Simulation summary

At the rigid-ion Morse (force field) level, tetragonal BTO (-0.75% (001) biaxial strain) (remark: doubtful; without LO-TO splitting) shows a highest-frequency Γ mode without LO–TO splitting of 652 cm⁻¹. In experiments on unstrained BaTiO3 (P4mm), the highest zone-centre phonon is 515 cm⁻¹ (single crystal, Raman).
At the PET-OMat-S+D3(BJ) (machine-learned potential) level, ZrWAg2S4 (P3m1, no. 156) (remark: without LO-TO splitting) shows a highest-frequency Γ mode without LO–TO splitting of 412 cm⁻¹.
At the PET-OMat-S (machine-learned potential) level, MnPtP (F-43m, no. 216) (remark: without LO-TO splitting) shows a highest-frequency Γ mode without LO–TO splitting of 213 cm⁻¹.
At the GGA-PBE level, Mn6FeCu (Pm-3, no. 200) (remark: doubtful; without LO-TO splitting) shows a highest-frequency Γ mode without LO–TO splitting of 299 cm⁻¹.
According to PET-OMat-S (machine-learned potential), TiCo6Sn3Si3 (P3m1, no. 156) (remark: without LO-TO splitting) has a highest-frequency Γ mode without LO–TO splitting of 381 cm⁻¹.
At the MACE-MPA-0 (machine-learned potential) level, AuNiSnBi (P3m1, no. 156) (remark: without LO-TO splitting) shows a highest-frequency Γ mode without LO–TO splitting of 176 cm⁻¹.
According to GGA-PBE, ZnAl (R-3m, no. 166) (+2% (0001) biaxial strain) (remark: without LO-TO splitting) has a highest-frequency Γ mode without LO–TO splitting of 272 cm⁻¹.
At the PET-MAD-S 1.6 (machine-learned potential) level, Na2AuP (Cmcm, no. 63) (uniaxial strain ε = +1% along [001]) (remark: without LO-TO splitting) shows a highest-frequency Γ mode without LO–TO splitting of 343 cm⁻¹.
At the SevenNet-l3i5 (machine-learned potential) level, rutile (titania) (+0.75% (001) biaxial strain) (remark: without LO-TO splitting) shows a highest-frequency Γ mode without LO–TO splitting of 746 cm⁻¹. Measurements on unstrained TiO2 (rutile, P42/mnm) find a highest zone-centre phonon of 826 cm⁻¹ (B2g, highest Raman-active mode).
At the GFN1-xTB (tight binding) level, W3MoSe7Te (P3m1) (remark: without LO-TO splitting) shows a highest-frequency Γ mode without LO–TO splitting of 308 cm⁻¹.
At the PET-OMat-S (machine-learned potential) level, LiAlSn2P4 (I-4, no. 82) (remark: without LO-TO splitting) shows a highest-frequency Γ mode without LO–TO splitting of 443 cm⁻¹.
According to r²SCAN, w-boron nitride (P6_3mc, no. 186) (uniaxial strain ε = -1.5% along [0001]) (remark: without LO-TO splitting) has a highest-frequency Γ mode without LO–TO splitting of 1156 cm⁻¹. As measured, unstrained BN (hexagonal, AA' stacking, P63/mmc) has a highest zone-centre phonon of 1366 cm⁻¹ (Raman spectroscopy).